Calculated properties

Q: What does r2SCAN+D3(BJ) give for W2Mo3S5Se5 in Cm?
A: The average spacing between adjacent layers is 6.377 angstrom.

Q: What does r2SCAN+SOC give for the (11-20) surface of ScPdSi in P-6m2 (4.2 Å film)?
A: The D(E) averaged from about 0.2 eV below to about 0.2 eV above EF is 0.608 states/eV per atom.

Q: What does HSE06 give for a neutral Ge monovacancy in BeHgGeSe4 in I-4 (35 atoms per supercell)?
A: The calculated maximum gap around the Fermi energy is 1.174 eV and the calculated gap between the highest occupied and lowest unoccupied levels is 1.174 eV.

Q: What does rVV10 give for Cl substituting for S (site 1 of 8) in HfZr2SnS8 in P3m1 (1 in 24)?
A: The calculated maximum gap around the Fermi energy is 0.638 eV and the calculated gap between the highest occupied and lowest unoccupied levels is 0.000 eV.

Task: estimate the PET-OMat-S (machine-learned potential) result for ZrCo4P2 in P42/mnm.
Answer: Hill shear modulus 105.7 GPa, E_VRH 271.7 GPa, elastic modulus C11 313.7 GPa, elastic modulus C12 162.8 GPa, elastic modulus C13 149.0 GPa and elastic modulus C33 348.7 GPa

Task: estimate the PBEsol result for the (11-20) facet of HfNbCS in P-6m2 (film thickness 8.3 Å).
Answer: calculated band gap 0.00 eV

Task: estimate the r2SCAN result for delafossite CuFeO2 in R-3m.
Answer: lattice parameter a 3.018 angstrom and unit-cell edge length c 17.25 angstrom
In experiments on CuFeO2 (R-3m), a = 3.035, c = 17.156 Å (single crystal).

Q: What does SOGGA give for CoPd2 in I4/mmm?
A: The net magnetic moment μ is 0.89 μB per atom.

Task: estimate the PBEsol result for Ba2Lu2O5 in C2/m.
Answer: formation energy from the elements -3.15 eV/atom

Q: What does PBEsol give for a substitutional Cu impurity at the Zn site in Mg2ZnS2Se in Cmc21 (1 out of 8)?
A: The net μ_spin per cell is 1 μB and the max. atomic spin moment ms is 0.338 μB.

Q: What does PET-MAD-S 1.6 (machine-learned potential) give for a neutral Cd-on-K antisite (6-fold site) in K2Cd3SnP4 in P1 (30-atom cell, from the pure elements)?
A: The formation energy is 2.23 eV.

Task: estimate the HSE12s result for a substitutional Fe impurity at the Mn site in Ca2MnSbO6 in P21/m (1 out of 4) (remark: not the ground state).
Answer: calculated maximum gap around the Fermi energy 2.604 eV, calculated gap between the highest occupied and lowest unoccupied levels 2.604 eV, net μ_spin per cell 17 μB and max. atomic spin moment ms 4.276 μB

Task: estimate the PBEsol result for Sc6IrAg5 in Cmmm (remark: without LO-TO splitting).
Answer: ω_max(Γ) 249 cm-1

Task: estimate the PBEsol result for CrNi5 in P-62m.
Answer: incompressibility 245 GPa

Q: What does r2SCAN give for a substitutional Ti impurity at the Ca site (11-fold site) in Ca3SiO in Imma (1 out of 18)?
A: The net μ_spin per cell is 2 μB and the max. atomic spin moment ms is 1.253 μB.

Q: What does r2SCAN+SOC give for YZr5N6 in C2/m (remark: doubtful: it includes the strain energy of another functional's geometry)?
A: The formation energy from the elements is -1.95 eV/atom.

Q: What does HSE06 give for the (001) surface of Mg4CuGa in C2/c (4.8 Å film)?
A: The calculated band gap is 0.00 eV.

Task: estimate the PET-OMat-S (machine-learned potential) result for SbAs3Ag4Se8 in R-3m.
Answer: elastic modulus C44 16.45 GPa, ω_max(Γ) of the simulation cell 187.8 cm-1, VRH Poisson's ratio 0.352, longitudinal sound speed in the polycrystalline material 3.659 km s⁻¹, transverse elastic wave velocity in the polycrystal 1.748 km s⁻¹ and Debye temperature from elastic wave velocities 207.5 K

Q: What does PBEsol give for LaInZnTe2Se in Pm?
A: The effective mass of electrons is 0.25 m_e.

Q: What does DD-r2SCANH give for GeO2 in Ima2?
A: The calculated maximum gap around the Fermi energy is 8.766 eV and the calculated gap between the highest occupied and lowest unoccupied levels is 8.766 eV.
In experiments on GeO2 (rutile, P42/mnm), the band gap is 4.68 eV.

Task: estimate the N12 result for MgCrGaS4 in Imma.
Answer: max. atomic spin moment ms 2.795 μB

Q: What does PET-OMAD-S (machine-learned potential) give for AuCuGe4P4 in P2/c?
A: The ω_max(Γ) of the simulation cell is 378.3 cm-1.

Q: What does r2SCAN give for neutral interstitial Ti in ScTi2VO6 in R3 (40-atom supercell, referenced to the pure elements) (remark: doubtful: the reference from which the result counts may be unsound)?
A: The formation energy is 0.43 eV.

Task: estimate the HISS result for the (100) facet of D022 MoNi3 (film thickness 3.5 Å).
Answer: calculated band gap 0.00 eV